Computed values

DFT-HSE06 predicts that AuLa2LiO2Se2 [P-4m2] (biaxially strained by +2.4% in the (001) plane, cell otherwise fixed) has a theoretical smallest direct gap of 2.008 eV.

As measured, CaAl2S4 (Fddd) has a band gap of 4.83 eV (single crystal, 13 K, optical absorption). r²SCANh gives CaAl2S4 [I422] a theoretical smallest direct gap of 4.822 eV.

r²SCAN+rVV10 predicts that AuGaS2 [P42/m] has a theoretical smallest direct gap of 3.459 eV.

DFT-HSE06 gives Cs2Sb2STe3 [P1] a theoretical smallest direct gap of 2.186 eV.

DFT-r2SCAN predicts that Sn2CN4 [Aea2] (uniaxially strained by +1.2% along [001]) has a theoretical smallest direct gap of 2.110 eV.

evGW@r²SCAN gives NaH3N3C3O3Cl [R3m] (-1.5% (0001) biaxial strain) a theoretical smallest direct gap of 9.552 eV.

M06-HF predicts that MgCdHg2Te4 [Cm] has a theoretical smallest direct gap of 5.440 eV.

DFT-HSE06 gives AuCsICl [Cm] a theoretical smallest direct gap of 4.769 eV.

DFT-r2SCAN predicts that NaCdIrH6 [F-43m] (at 2.5 GPa) has a theoretical smallest direct gap of 4.228 eV.

B3PW91 gives ordered Ge0.3Si0.7 [R3m] a theoretical smallest direct gap of 2.280 eV.

DFT-PBEsol predicts that BiBaO2Br [I4mm] has a theoretical smallest direct gap of 2.346 eV.

Experimentally, Mg0.5Zn0.5O (alloy, P63mc) has a band gap of 4.5 eV (film). B3LYP gives ordered Mg0.5Zn0.5O [P4/mmm] a theoretical smallest direct gap of 5.072 eV.

DFT-HSE06 gives Al2In5P4As3 [R3m] (+2.4% (0001) biaxial strain) a theoretical smallest direct gap of 1.173 eV, an energy relative to the unstrained cell of 12.84 meV/atom and a mean in-plane stress, positive in tension of 3.281 GPa.

DFT-HSE06 predicts that AuK3O [Pm-3m] has a theoretical smallest direct gap of 1.517 eV.

MN15 predicts that AlInSc2N4 [Pm] (+1% (010) biaxial strain) has a theoretical smallest direct gap of 4.532 eV.

r²SCAN+rVV10 gives BiSAt [P21/m] (uniaxially strained by +4.5% along [100]) a theoretical smallest direct gap of 1.847 eV.